DFT results

optB88-vdW gives tetragonal Ba-Ag-In compound BaAgIn$_6$ (space group #123) (remark: doubtful) a near-Fermi-level density of states (DOS, window half-width ≈ 0.2 eV) of 0.294 states/eV per atom. HSE06 predicts that CsAuMgTe2 (space group Cmme) (+3% biaxial strain in the (010) plane, other dimensions held) has a mean nearest-neighbour distance of 2.949 Å, a minimum distance from Te to its nearest neighbors of 2.602 Å and a largest Te–ligand distance in the first coordination shell of 2.847 Å. HSE06 gives trigonal MgH$_2$CdO$_2$Cl$_2$ (space group #156) a minimum optical phonon frequency ω$_{min}$ at the Γ point (imaginary modes negative) of 26.34 cm⁻¹. r2SCAN predicts that tetragonal barium magnesium bismuth fluoride BaMgBiF (space group #129) (biaxial ε$_∥$ = +1%, (001) plane) has an ε(0) of 16. HSE06 gives cubic scandium tungsten fluoride ScWF$_6$ (space group #225) an average volume per atom of 17 Å³ per atom. rVV10 predicts that tetragonal thallium indium fluoride Tl$_3$InF$_4$ (space group #107) has an average volume per atom of 21 Å³ per atom. HSE06 gives tetragonal barium tungstate a calculated energy gap of 6.3 eV. PET-MAD-S 1.6 (machine-learned potential) predicts that MgCdSi2P4 (space group I-4) (remark: without LO-TO splitting) has a maximum zone-center phonon frequency (no LO-TO splitting) of 469 cm⁻¹. r2SCAN predicts that Cu3VS2Te2 (space group Cmm2) (remark: without LO-TO splitting) has a maximum zone-center phonon frequency (no LO-TO splitting) of 435 cm⁻¹. AM05 predicts that rhombohedral magnesium zinc selenide MgZnSe$_2$ (space group #166) (biaxial ε$_∥$ = -1%, (0001) plane) has an average volume per atom of 19 Å³ per atom. PBEsol predicts that orthorhombic Al$_2$SSe$_2$ (space group #44) (constrained to the Ga$_2$SSe$_2$ lattice) has a minimum optical phonon frequency ω$_{min}$ at the Γ point (imaginary modes negative) of 85.50 cm⁻¹. B1WC predicts that marcasite FeS2 (space group Pnnm) (at 8 GPa) has a calculated energy gap of 2.2 eV. optB88-vdW predicts that Li2AuGa (space group F-43m) has an average volume per atom of 15 Å³ per atom. Experimentally, it has a volume of 14.81 Å³/atom (diffraction). r2SCAN gives rhombohedral TiSiC$_2$ (space group #160) (biaxial ε$_∥$ = +1%, (0001) plane) an average volume per atom of 12 Å³ per atom. r2SCAN gives tetragonal calcium platinum telluride CaPtTe (space group #109) a minimum optical phonon frequency ω$_{min}$ at the Γ point (imaginary modes negative) of 17.10 cm⁻¹. PBEsol gives orthorhombic W-Pt-Ni compound W$_2$PtNi (space group #25) (remark: without LO-TO splitting) a maximum zone-center phonon frequency (no LO-TO splitting) of 219 cm⁻¹. PBEsol gives TaNbAsN (space group Pc) a minimum optical phonon frequency ω$_{min}$ at the Γ point (imaginary modes negative) of 117.1 cm⁻¹. PET-OMAD-S (machine-learned potential) gives monoclinic Ag$_2$GaBSe$_2$S$_2$ (space group #5) an average volume per atom of 20 Å³ per atom. r²SCAN+SOC predicts that rhombohedral Y-Ti-Al compound YTi$_3$Al$_8$ (space group #160) has a near-Fermi-level density of states (DOS, window half-width ≈ 0.4 eV) of 0.456 states/eV per atom. PBEsol predicts that tetragonal Li-Hf-Zn-In compound Li$_4$Hf$_2$ZnIn$_5$ (space group #139) has an average volume per atom of 18 Å³ per atom. r²SCAN+D3(BJ)-ATM gives orthorhombic yttrium niobium oxide Y$_3$NbO$_7$ (space group #63) a minimum optical phonon frequency ω$_{min}$ at the Γ point (imaginary modes negative) of -91.16 cm⁻¹, a relative permittivity ε$_r$ (electronic contribution, averaged over directions) of 4.526 and a n$_{avg}$ (long-wavelength limit, mean over directions) of 2.127. PBEsol gives orthorhombic niobium molybdenum silicide NbMo$_2$Si$_6$ (space group #21) a near-Fermi-level density of states (DOS, window half-width ≈ 0.2 eV) of 0.280 states/eV per atom, a shear modulus (VRH average) of 160.1 GPa, an E$_{Hill}$ of 382.6 GPa, a Poisson's ratio ν$_H$ in the Hill approximation of 0.195, a longitudinal acoustic velocity (polycrystalline average) of 8.284 km/s and a transverse wave speed c$_T$ in a polycrystalline solid of 5.101 km/s. PET-MAD-S 1.6 (machine-learned potential) predicts that Mg4CdTe5 (space group R3m) has a minimum optical phonon frequency ω$_{min}$ at the Γ point (imaginary modes negative) of 22.89 cm⁻¹, an average lattice thermal conductivity at 300 K of 6.771 W/(m·K), a κ$_{ph}$(300 K) perpendicular to the c axis of 7.767 W/(m·K) and a mean phonon thermal conductivity κ$_{ph}$ at 300 K, excluding phonon-isotope scattering of 7.010 W/(m·K). PET-OMAD-S (machine-learned potential) gives D019 Ni$_3$Sn (biaxially strained by +1.6% in the (0001) plane, cell otherwise fixed) a minimum optical phonon frequency ω$_{min}$ at the Γ point (imaginary modes negative) of 94.36 cm⁻¹.